Calculated properties

Task: estimate the r²SCAN result for SrSc3As3 [R3m, rhombohedral].
Answer: volume 24 Å^3/atom

Task: estimate the r2SCAN+rVV10 result for Nb3Rh2As2 [P-3, trigonal].
Answer: volume 16 Å^3/atom

Q: What does r²SCAN give for Sr4Ni3C5 [C2/m, monoclinic] (non-spin-polarized)?
A: The volume is 18 Å^3/atom.

Experimentally, K3BiTe3 (P213) has a volume of 39.82 Å³/atom (diffraction).
Task: estimate the r2SCAN+rVV10 result for K3BiTe3 [P213, cubic].
Answer: volume 39 Å^3/atom

Task: estimate the r²SCAN result for NiPd3Cu2 [P4/mmm].
Answer: volume 13 Å^3/atom

Q: What does rev-vdW-DF2 give for Ta2S5 [C2/m, monoclinic]?
A: The volume is 22 Å^3/atom.

Task: estimate the r²SCAN result for MnIrGa [P63/mmc, hexagonal].
Answer: volume 14 Å^3/atom

Experiment gives BaAgBi (P63/mmc) a volume of 32.17 Å³/atom (293 K, diffraction).
Task: estimate the r2SCAN+rVV10 result for BaAgBi [P63/mmc, hexagonal].
Answer: volume 33 Å^3/atom

Task: estimate the r2SCANh result for BeAl2S4 [Pc].
Answer: volume 19 Å^3/atom

Task: estimate the r2SCAN+rVV10 result for Co2NbTe6 [C2/m, monoclinic].
Answer: volume 25 Å^3/atom

Q: What does r²SCAN give for Ba2In2SnN4 [C2/c, monoclinic] (non-spin-polarized)?
A: The volume is 20 Å^3/atom.

Q: What does r2SCAN+U+rVV10 give for PbMnZrO5 [P3, trigonal]?
A: The volume is 13 Å^3/atom.